Computed values

LaCuOS [P4/nmm], geometry optimized with r2SCAN
functional: HSE06
theoretical direct band gap: 2.89 eV
expt.: band gap 3.1 eV (ZrCuSiAs type, direct)

graphite (C) [P6₃/mmc]
functional: vdW-DF2
V/N: 9.3 Å³/atom
expt.: volume 8.82 Å³/atom (diffraction)

BaGa₂Si₂O₈ [C2/c]
functional: HSEsol
remark: of the electrons alone, at long wavelengths
RI: 1.62
birefringence: 0.0168

NaH₃Se₂O₆ [P2₁/c], geometry optimized with r2SCAN
functional: r2SCAN0
theoretical direct band gap: 6.98 eV
expt.: optical gap 4.95 eV (α, single crystal, 293 K, optical absorption edge)

Ti₂SnC MAX phase
functional: r2SCAN
G_iso: 100 GPa
isotropic Young's modulus: 245 GPa
Poisson coefficient ν in the isotropic approximation: 0.221
elastic tensor component C11: 280 GPa
elastic tensor component C12: 86.8 GPa
elastic tensor component C13: 75.6 GPa
expt.: shear modulus 83.9 GPa, Young's modulus 207.4 GPa, Poisson's ratio 0.24

C14 HfAl₂
functional: HSE06+D3
V/N: 16.5 Å³/atom

haydeeite (Cu₃Mg(OH)₆Cl₂)
functional: LDA
unit-cell edge length a: 6.100 Å
c: 5.610 Å
expt.: a = 6.273, c = 5.747 Å (293 K, diffraction)

Mn₁₅Si₂₆ [I4̄2d]
functional: r2SCAN+rVV10
unit-cell edge length a: 5.441 Å
c: 64.227 Å
expt.: a = 5.525 Å (298 K)